Calculations on the (100) surface of In5As4Sb in I-4m2 (4.4 Å film) with PBE+D3 yield an EA of 3.47 eV.
Calculations on cubic Na2WO4 with DFT (PBEsol) yield a static dielectric constant of 6.1. Experimentally, Na2WO4 (Fd-3m) has a static permittivity of 5.6 (ceramic, microwave frequency).
Calculations on tetragonal LiSrAl2InP4 in No. 111 with DFT (PBE) yield a hole eff. mass (directional harmonic avg.) of 1.466 m_e.
With DFT (PBE), we obtain for rhombohedral BaAlBTiO6 in No. 146 a static dielectric constant of 13.2.
With DFT (PBEsol), we obtain for the (010) surface of Ga2AlAs2Sb in Imm2 (4.1 Å film) an average nearest-neighbor distance ⟨d_NN⟩ of 2.437 angstrom, a slab thickness between the outermost nuclei of 3.506 angstrom and a minimum interatomic distance of 2.391 angstrom.
With DFT (r2SCAN), we obtain for tetragonal NiFe in No. 99 a near-Fermi-level density of states (DOS, window half-width ≈ 0.4 eV) of 0.712 states/eV per atom, a spin polarization near the Fermi level of -59.54 % and a largest local magnetic moment (spin contribution) of 2.921 μB. In the lab, Fe0.5Ni0.5 (alloy, Fm-3m) shows an ordered moment of 2.54 μB (single crystal, for Fe, 300 K, disordered, neutron scattering).
With hybrid DFT (HSE06), we obtain for rhombohedral ordered CdS0.5Se0.5(11-20) surface in No. 160 (thickness t = 6.4 Å) an EA of 3.85 eV.
Calculations on monoclinic NaSbO2(001) surface in No. 15 (thickness t = 8.7 Å) with DFT (r2SCAN) yield an EA of 2.57 eV.
Calculations on the (001) surface of rock-salt ScN in Fm-3m (18.0 Å film) with DFT-LDA (remark: doubtful: it includes the strain energy of another functional's geometry) yield a surface energy per unit area of 1.52 J m⁻².
Calculations on the (010) surface of HfTi3N2 in Amm2 (7.0 Å film) with DFT (PBE) yield a near-Fermi-level density of states (DOS, window half-width ≈ 0.2 eV) of 0.839 states/eV per atom.
With DFT (PBEsol), we obtain for rhombohedral ordered InP0.5Sb0.5(11-20) surface in No. 160 (thickness t = 4.4 Å) a surface energy per unit area of 0.43 J m⁻².
With DFT (r2SCAN), we obtain for rock-salt PbTe(110) surface in No. 225 (thickness t = 11.5 Å) an ionisation energy of 4.62 eV. As measured, PbTe (Fm-3m) has an ionisation energy of 4.9 eV (photoemission threshold).
With hybrid DFT (HSE06), we obtain for a neutral vacancy on the Te sublattice in trigonal ZnHgSTe in No. 156 (calculated in a cell of 36 atoms) a calculated largest energy gap near the Fermi level of 1.257 eV and a calculated energy separation between the highest filled and lowest empty states of 1.257 eV.
With DFT (PBE), we obtain for tetragonal ordered Ta0.2Nb0.8N in No. 87 (remark: doubtful: it includes the strain energy of another functional's geometry) an E_form of -1.01 eV atom⁻¹.
Calculations on the (001) surface of LiAlO2 in P41212 (6.3 Å film) with PBE+D3(BJ) yield an ionisation energy of 6.31 eV.
With PET-OMat-S (machine-learned potential), we obtain for tetragonal GeS2 in No. 122 an atomic volume of 25.6 A^3/atom. Experimentally, it has a volume of 22.88 Å³/atom (diffraction).
Calculations on the (110) surface of Ac in Fm-3m (5.9 Å film) with DFT (r2SCAN) yield an average nearest-neighbor distance ⟨d_NN⟩ of 3.880 angstrom, a slab thickness between the outermost nuclei of 3.830 angstrom and a minimum interatomic distance of 3.830 angstrom.
Calculations on Ga on the Si site in hexagonal BaAlSi in No. 187 (12.5% Ga-doped) with AM05 yield a near-Fermi-level density of states (DOS, window half-width ≈ 0.4 eV) of 0.535 states/eV per atom.
With r²SCAN+D4, we obtain for the (0001) surface of trigonal Te in P3121 (15.9 Å film) a WF of 4.79 eV. Experiment gives Te (P3121) a work function of 4.7 eV (contact potential).
Calculations on tetragonal PtO with DFT (r2SCAN) yield a calculated energy separation between the highest filled and lowest empty states of 0.000 eV.
Calculations on KAlTe2 in I4/mcm with PBE+D3 (remark: doubtful: it includes the strain energy of another functional's geometry) yield an E_form of -0.83 eV atom⁻¹.
With PBE+D3(BJ), we obtain for a two-dimensional structure of monoclinic ordered GaTe0.5Se0.5 in No. 8 (1 monolayer) a calculated energy band gap of 1.49 eV. In the lab, GaTe0.5Se0.5 (alloy, monoclinic, C2/m) shows a band gap of 1.8 eV (nanostructure, photoluminescence).
With DFT (PBEsol), we obtain for tetragonal IrCoNiSi6(100) surface in No. 107 (thickness t = 5.7 Å) a WF of 4.94 eV.
Calculations on trigonal Sn3SeTe2(10-10) surface in No. 164 (thickness t = 7.6 Å) with DFT (PBEsol) yield a surface energy per unit area of 0.37 J m⁻².